{"formula": "LuScH₄F₂", "sg": "I4/mmm, no. 139", "xc": "PBEsol", "calculated direct band gap [eV]": 2.179}
{"formula": "Tl4CdHgSi2Se8", "sg": "P-42m", "case": "on the lattice of Tl4CdHgSi2Te8", "xc": "SOGGA11-X", "calculated direct band gap [eV]": 3.240, "median of the energy distribution of optical transitions [eV]": 6.597}
{"formula": "Y₂SeO₆", "sg": "I4̄2m, no. 121", "case": "biaxial ε∥ = -3%, (110) plane", "xc": "HSE06", "calculated direct band gap [eV]": 5.551}
{"formula": "SbF₃", "sg": "Ama2, no. 40", "xc": "HSE06+D3(BJ)", "calculated direct band gap [eV]": 5.978}
{"formula": "Hf₃ZrO₈", "sg": "P4̄m2, no. 115", "xc": "r2SCAN", "calculated direct band gap [eV]": 4.950}
{"formula": "chalcopyrite AgAlS₂", "xc": "GW (G0W0 from PBEsol)", "calculated direct band gap [eV]": 3.024, "experimental value": "band gap 3.13 eV (single crystal, room-temperature gap)"}
{"formula": "Rb3NbO4", "sg": "I-42m", "case": "+1.5% biaxial strain in the (100) plane", "xc": "DD-r2SCANH", "calculated direct band gap [eV]": 6.764}
{"formula": "SiCl4", "sg": "I-43m", "case": "at 1.5 GPa", "xc": "QSGW", "calculated direct band gap [eV]": 10.37}
{"formula": "C₂₀Br₁₄N₄", "sg": "P1̄, no. 2", "case": "at a pressure of 3 GPa", "xc": "GLLB-SC", "calculated direct band gap [eV]": 1.923}
{"formula": "MgZnO2", "sg": "I-42d", "case": "+0.75% biaxial strain in the (001) plane", "xc": "HSE06", "calculated direct band gap [eV]": 3.681, "mh* (harmonic average over directions) [m₀]": 1.144, "experimental value": "MgZnO2 (alloy, P63mc): band gap 4.5 eV (film)"}
{"formula": "C₅H₇N₁₁O₆", "sg": "P1̄, no. 2", "case": "at a pressure of 2 GPa", "xc": "DD-PBE0", "calculated direct band gap [eV]": 4.406}
{"formula": "BeP₂", "sg": "P2₁/c, no. 14", "case": "biaxial ε∥ = -0.5%, (010) plane", "xc": "DSH", "calculated direct band gap [eV]": 1.797}
{"formula": "AgCNS", "sg": "C2/c", "case": "+3% uniaxial strain along [100], other dimensions held", "xc": "evGW0@r2SCAN", "calculated direct band gap [eV]": 4.202}
{"formula": "AgCu7O4", "sg": "C2/m", "xc": "r2SCAN", "calculated direct band gap [eV]": 0.685}
{"formula": "C10H2Cl2O2S2", "sg": "P21/c", "case": "at 8 GPa", "xc": "N12-SX", "calculated direct band gap [eV]": 0.798}
{"formula": "CO₂", "sg": "Pnma, no. 62", "case": "initial structure: Pnma", "xc": "r2SCAN+D3(BJ)", "calculated direct band gap [eV]": 7.404}